Simulation summary

Cd3Hg3Se2Te4 (Cm), +2.4% uniaxial strain along [010]
functional: r2SCAN+rVV10
volume: 33 Å³/atom

rhombohedral ZnIn2S4 (R3m), +1.5% biaxial strain in the (0001) plane
functional: LDA
volume: 22 Å³/atom
experimental value: unstrained ZnIn2S4 (R3m): volume = 22.65 Å³/atom (diffraction)

Rb2NbSeBr5 (I4mm)
functional: r2SCAN+D3(BJ)-ATM
remark: doubtful
hole mass (harmonic mean over directions): 1.231 m_e

HfZr2S2Se2Te2 (Cm), -1.2% biaxial strain parallel to (001)
functional: rVV10
volume: 27 Å³/atom

Ti2CoRuPt2Al2 (C222)
functional: HSE06
Poisson's ratio (Hill average): 0.279
longitudinal speed of sound in a polycrystal: 5.803 km/s
transverse speed of sound in a polycrystal: 3.211 km/s
elastic Debye temperature: 440.4 K

Re2Al (I4/mmm)
functional: r2SCAN
remark: doubtful
mean Fermi velocity: 4.893 10⁵ m/s

Co2AlSi2 (P-3m1)
functional: HSE06
remark: without LO-TO splitting
highest zone-center phonon frequency: 440 cm-1

Te2O2I7F (P1)
functional: mTASK
computed smallest direct gap: 1.959 eV

ScZrTi2As2 (I4mm)
functional: LAK
density of states within about 0.2 eV of the Fermi level: 0.635 states/eV per atom

Ga2SiS (I-42d)
functional: MACE-MPA-0 (machine-learned potential)
elastic constant C44: 31.03 GPa
highest zone-centre vibration of the computed cell: 311.4 cm⁻¹
Poisson's ratio (Hill average): 0.311
longitudinal speed of sound in a polycrystal: 5.122 km/s
transverse speed of sound in a polycrystal: 2.682 km/s
elastic Debye temperature: 319.3 K

Y2Pt3PdSi2 (P3m1)
functional: rev-vdW-DF2
remark: doubtful: it includes the strain energy of another functional's geometry
formation energy: -1.0 eV/atom

Ta2WRu (Fm-3m)
functional: r2SCAN
remark: without LO-TO splitting
highest zone-center phonon frequency: 214 cm-1